Computed values

| crystal | space group | method | result | experiment |
|---|---|---|---|---|
| Mn2Au3 | I4/mmm | DFT-r2SCAN | fractional change in magnetic moment per fractional change in volume 0.33; B 125 GPa | - |
| Ca2NiPt2 | Immm | DFT-r2SCAN | average Bader volume of Ca 13.5 Å3; average Bader volume of Ni 18.4 Å3; average Bader volume of Pt 27.1 Å3 | - |
| Hf4ZrGa | C2/m | DFT-r2SCAN | density of electronic states at ε_F 0.85 per eV per atom | - |
| VRh5Ga4 | Cmmm | DFT-r2SCAN | ρ 10.3 g/cm3 | - |
| LaRh2PdB | P4/mmm | DFT-r2SCAN | CIELAB lightness L* 79; CIELAB a* -2; CIELAB yellow-blue coordinate b* 4; CIE 1976 a,b chroma 5 | - |
| Tl2Co3Cl8 | C2/m | r2SCAN+U+rVV10 | energy above the hull (EAH) 47 meV per atom; ρ 4.34 g/cm3; formation energy with SOC -1.029 eV per atom | - |
| ScAgBi2 | P4/nmm | r2SCAN+rVV10 | absorption cross section per unit volume of a small sphere in water from 400 to 700 nm 14 μm²/μm³; absorption cross section per unit volume of a small sphere in water from 700 to 1350 nm 4.4 μm²/μm³ | - |
| SrRu2Ge2 | I4/mmm | DFT-r2SCAN | shear modulus 57.5 GPa; tensile modulus 140 GPa; Poisson's ratio 0.22; ρ 7.50 g/cm3; B 79.5 GPa; A^U 0.45 | - |
| Cs2LiTlBi2 | Ibam | r2SCAN+rVV10 | Tl 6s partial density of states at the Fermi level per eV per Tl atom 0.039; Tl 6p partial density of states at the Fermi level per eV per Tl atom 0.004; Bi 6s partial density of states at the Fermi level per eV per Bi atom 0.00; Bi 6p partial density of states at the Fermi level per eV per Bi atom 0.13 | - |
| MgNiP2O7 | C2 | r2SCAN+U | K/μ 2.06; speed of longitudinal sound waves 7.95 km s⁻¹; shear sound velocity 4.32 km s⁻¹; Debye sound velocity v_D 4.82 km s⁻¹; Debye temperature T_D 653 K; theoretical minimum κ_L 1.9 W/(m·K) | - |
| Dy4Po3S4 | C2/m | r2SCAN+rVV10 | average Bader volume of Dy 16.5 Å3; average Bader volume of Po 43.3 Å3; average Bader volume of S 28.0 Å3 | - |
| NiMn2O6 | C2/m | r2SCAN+U+rVV10 | mean atomic volume 10 Å³ per atom | - |
| LaAgTeSe | P2_1/c | r2SCAN+rVV10 | effective electron mass at 14° to the [101] direction 0.22 m0; m_e* along b 0.39 m0; effective electron mass at 22° to the [10−1] direction 1.4 m0 | - |
| arsenic | P-3m1 | r2SCAN+rVV10 | mean atomic volume 25 Å³ per atom | As (R-3m): volume 21.52 Å³/atom (299 K, diffraction) |
| Cu2Au | I4/mmm | DFT-r2SCAN | average imaginary part of the interband relative permittivity (800–2500 nm) 16 | - |
| C10H13N3O | P-1 | r2SCAN+rVV10 shifted to the HSE06 gap | E_onset (direct absorption, α = 1/μm) 4.52 eV; calculated absorption onset energy minus bandgap 0.08 eV; E_onset (direct absorption, α = 10/μm) 4.52 eV; linear absorption coefficient (direct transitions, 589 nm) 0.00 per μm; ideal solar cell efficiency η (thickness L = 0.5 μm, direct absorption) 0.0 % | - |
| BaCuIn4 | Pmma | DFT-r2SCAN | Drude plasma frequency 4.16 eV; root mean square (RMS) electron velocity on the Fermi surface 7.44 ×10⁵ m/s; product of electrical resistivity ρ and carrier mean free path λ 22.5 ×10⁻¹⁶ Ω m²; lowest plasma frequency ω_p 2.79 eV; largest intraband plasma frequency 4.92 eV; ρ_0λ along the best axis 17.1 ×10⁻¹⁶ Ω m² | - |
| Ca2GeS4 | Ama2 | DFT-r2SCAN | mean atomic volume 23 Å³ per atom | - |
| K3HCl2 | Immm | r2SCAN+rVV10 | average electron effective mass 1.20 m0 | - |
| CaNbF7 | P2_1/m | DFT-r2SCAN | mean atomic volume 12 Å³ per atom | - |
| NaCrAsO | Pmma | DFT-r2SCAN | average Bader volume of Na 9.8 Å3; average Bader volume of Cr 9.8 Å3; average Bader volume of As 33.4 Å3; average Bader volume of O 14.8 Å3 | - |
| CaTiV(PO4)3 | Cc | r2SCAN+U | N_v at 300 K 5.1e+20 cm⁻³; energy separation to the next valence band of the same spin 0.00 eV; absolute energy difference between the majority- and minority-spin VBMs 1.69 eV | - |
| CsZnPuCl6 | P312 | r2SCAN+U | Cs 5p electron count per atom (filled states) 6.0; occupied Cs 5p band center relative to the valence band maximum -7.51 eV; Zn 3d electron count per atom (filled states) 10; occupied Zn 3d band center relative to the valence band maximum -6.22 eV; Pu 6d electron count per atom (filled states) 1.7; Pu 5f electron count per atom (filled states) 5.2 | - |
| C9H15N3O | P-1 | r2SCAN+rVV10 | average electron effective mass 3.90 m0 | - |
| CaAgAs | P63/mmc | DFT-r2SCAN | Ag 4d electron count per atom (filled states) 9.8; occupied Ag 4d band center relative to the valence band maximum -5.74 eV; As 4s electron count per atom (filled states) 1.8; occupied As 4s band center relative to the valence band maximum -11.60 eV; As 4p electron count per atom (filled states) 4.7; occupied As 4p band center relative to the valence band maximum -3.15 eV | - |
| C10H12F4I2N2O2 | P2_1/c | r2SCAN+rVV10 | C 2p electron count per atom (filled states) 2.6; occupied C 2p band center relative to the valence band maximum -5.65 eV; H 1s electron count per atom (filled states) 0.6; occupied H 1s band center relative to the valence band maximum -5.15 eV; O 2p electron count per atom (filled states) 4.5; occupied O 2p band center relative to the valence band maximum -2.81 eV | - |
| RbAgNpCl6 | P-31c | r2SCAN+rVV10 shifted to the HSE06 gap | ordinary refractive index at 589 nm 1.77; n (E ∥ c, λ = 589 nm) 1.73 | - |
| KLuBeS3 | Cmcm | DFT-r2SCAN | ΔH_f -1.8 eV per atom | - |
| NbCoGa | P-62m | DFT-r2SCAN | absorption cross section per unit volume of a small sphere in water from 400 to 700 nm 7.9 μm²/μm³; absorption cross section per unit volume of a small sphere in water from 700 to 1350 nm 2.0 μm²/μm³ | - |
| Sc3SnSe2 | Immm | DFT-r2SCAN | Sc 3d electron count per atom (filled states) 1.9; occupied Sc 3d band center relative to the Fermi level -2.89 eV; Sn 5s electron count per atom (filled states) 1.4; occupied Sn 5s band center relative to the Fermi level -7.85 eV; Sn 5p electron count per atom (filled states) 3.4; occupied Sn 5p band center relative to the Fermi level -2.18 eV | - |
| MnPd3In2 | Cmmm | DFT-r2SCAN | average Bader volume of Mn 11.9 Å3; average Bader volume of Pd 18.6 Å3; average Bader volume of In 16.1 Å3 | - |
| Sr2OSe | P21/c | r2SCAN+rVV10 | O-site V_zz -1.22 ×10²¹ V/m²; asymmetry parameter η of the O EFG tensor 0.67; modulus of the oxygen nuclear quadrupole coupling e²Qq/h 0.758 MHz; highest NQR transition frequency for O 0.212 MHz; Se-site V_zz 1.27 ×10²¹ V/m²; asymmetry parameter η of the Se EFG tensor 0.99 | - |